Computed values

| crystal | space group | case | experimental value | method | remark | result |
|---|---|---|---|---|---|---|
| PdNi(001) surface | Pmmn, No. 59 | 16.2-Å-thick slab | - | SevenNet-0 (machine-learned potential) | - | surface energy σ 1.42 J/m² |
| NbSiC2(11-20) surface | P63mc, No. 186 | 4.8-Å-thick slab | - | PBEsol | - | mean distance to the closest neighbouring atom 1.877 Å; slab thickness d between the centres of the outermost atoms 3.278 Å; smallest interatomic separation 1.793 Å |
| C | Fmmm, No. 69 | sheet, 2 monolayers | C (graphene, P63/mmc): work function 4.6 eV (monolayer) | r2SCAN+rVV10 | - | work function 4.25 eV |
| TaSiC2 | P3m1, No. 156 | Si_Ta⁰ defect (site 2 of 2), 32-atom simulation cell, with respect to the elemental phases | - | PET-MAD-S 1.6 (machine-learned potential) | - | energy of formation 0.33 eV |
| Hf4NbC5(110) surface | I4/mmm, No. 139 | 9.1-Å-thick slab | - | PBEsol | - | work function 3.86 eV |
| Mg2ZnO3 | P-3m1, No. 164 | Cl_O defect (next to 3 Mg and 3 Zn), sublattice concentration 1/12 | - | PBE | - | calculated largest energy gap near the Fermi level 2.241 eV; calculated HOMO-LUMO gap 0.000 eV |
| YTiAl2O6 | R3, No. 146 | Pb_Al defect (site 1 of 2), 25% Pb doping | - | r²SCAN | doubtful: the cells may differ in a second way, such as a distortion that only some of them made, so their differences needn't come from the stated change | doped-site bond distance d_avg, averaged over the 6 nearest neighbours 2.611 Å |
| MnIrB2P2 | P1, No. 1 | - | - | PBEsol | - | unit-cell edge length a 3.223 Å; length of lattice vector b 4.154 Å; lattice parameter c 5.343 Å |
| K2Se3(110) surface | Cmc21, No. 36 | 6.0-Å-thick slab | - | PBE | - | electron affinity 2.75 eV |
| CeRh2P2 | P4/nmm, No. 129 | - | - | MACE-MPA-0 (machine-learned potential) | - | average volume per atom 16.5 Å³/atom |
| InGaAl2O6 | R3 | Sn substituting for Ga, 1 in 4 | - | LDA | doubtful | total spin magnetic moment of the cell 0.377 μ_B; maximum site-projected spin moment 0.083 μ_B |
| TaNbWSe4S2 | Cm, No. 8 | sheet, 1 monolayer | - | PBE+D3(BJ) | - | ΔEf -0.76 eV per atom |